Computed values

Crystal	Space group	Case	Functional	Remark	Result	expt.
GaAl3Ag4S8	C2, monoclinic	-	r2SCAN meta-GGA	-	calculated E_gap 2.2 eV	-
AgAu5	Cmmm, orthorhombic	-	SOGGA	doubtful: it includes the strain energy of another functional's geometry	formation enthalpy 0.0 eV/atom	-
PdF5	C2/c	neutral Pd vacancy, 36-atom cell	r2SCAN+D3(BJ)	-	DOS near EF (about ±0.4 eV) 0.844 states/eV per atom	-
KRb2OCl	Cmcm, orthorhombic	(110)-oriented surface, film 11.8 angstroms in thickness	DFT (PBEsol)	-	conduction band minimum below the vacuum level 1.1 eV	-
monoclinic WP2	-	Cl substitutional on P (6-fold site), 1-in-24 replacement	optPBE-vdW	doubtful: it includes the strain energy of another functional's geometry	substitution energy E_sub 2.1 eV	-
GaCoRhNb	F-43m, cubic	(110)-oriented surface, film 6.4 angstroms in thickness	r2SCAN meta-GGA	-	magnetization M 0.2 μ_B/atom	-
ilmenite TiNiO3	R-3, rhombohedral	(11-20)-oriented surface, film 10.0 angstroms in thickness	HSE06 hybrid DFT	not the ground state	ionisation energy 7.6 eV	-
CuUPO	P4/nmm, tetragonal	-	DFT (PBEsol)	-	DOS near EF (about ±0.2 eV) 1.227 states/eV per atom; spin polarisation in the vicinity of the Fermi level 92.21 %; largest local magnetic moment (spin contribution) 1.523 Bohr magnetons	ordered moment = 2.42 μB (for U, 2 K, neutron powder diffraction)
NbIr	P21/m	(001) surface, 4.9 Å film	SevenNet-l3i5 (machine-learned potential)	-	surface energy 2.0 J m-2	-
HfGe3O8	P2/m, monoclinic	neutral missing Hf atom, 48-site supercell, all Δμ = 0 relative to the elemental phases	r2SCAN+rVV10	doubtful: it includes the strain energy of another functional's geometry	formation energy E_f 16.4 eV	-
ScTi2Ga4	I4/mmm	(101) surface, 12.5 Å film	DFT (PBEsol)	-	surface energy 1.6 J m-2	-
BeCdSe2	Pmn21	Mg substituting for Be, 1 in 8	DD-r2SCANH	-	calculated largest energy gap near the Fermi level 2.825 eV; calculated energy separation between the highest filled and lowest empty states 2.825 eV	-